We ran r²SCAN on LiNdTi2O6 (Pmc21) and found that its E_f is -3.33 eV/atom.
We ran r²SCANh on 3R-copper(I) gallium oxide and found that its E_f is -1.54 eV/atom.
We ran r²SCAN+rVV10 on CaGd2Te4 (C2/m) and found that its E_f is -1.72 eV/atom.
When VW2B4 (Immm) is calculated with r²SCAN, the E_f is -0.53 eV/atom.
When Sc2PtSi3 (P21/m) is calculated with r²SCAN, the E_f is -0.87 eV/atom.
When YRh36Sn23 (R3) is calculated with r²SCAN, the E_f is -0.35 eV/atom.
We ran r²SCAN on OsPt8Ga7Sn8 (F-43m) and found that its E_f is -0.43 eV/atom.
We ran r²SCAN on Pd2CuGa6 (P-3m1) and found that its E_f is -0.33 eV/atom.
We ran r²SCAN on CeNiGa2 (Cmmm) and found that its E_f is -0.65 eV/atom.
We ran r²SCAN on arsenopyrite-type FeAsSe and found that its E_f is -0.20 eV/atom.
When LaY3S6 (P21/m) is calculated with r²SCAN, the E_f is -2.45 eV/atom.
We ran r²SCAN+U on PbV4O9 (P4/n) and found that its E_f is -2.31 eV/atom.
When NiAs-type TiSb (P63/mmc) is calculated with GGA-PBEsol, the E_f is -0.51 eV/atom. Experiment gives it a formation enthalpy of -126.6 kJ/mol (powder, 298 K, high-temperature direct synthesis calorimetry).
When AgAu (R-3m) is calculated with r²SCAN+rVV10, the E_f is -0.06 eV/atom. Experiment gives Ag0.5Au0.5 (alloy, Fm-3m) a formation enthalpy of -0.95 kcal/mol (solid solution).
When Ba2Zn (I4/mmm) is calculated with vdW-DF3-opt2, the E_f is -0.18 eV/atom.
When Bi3AsTe3 (P21/m) is calculated with HSE06+D3, the E_f is -0.11 eV/atom.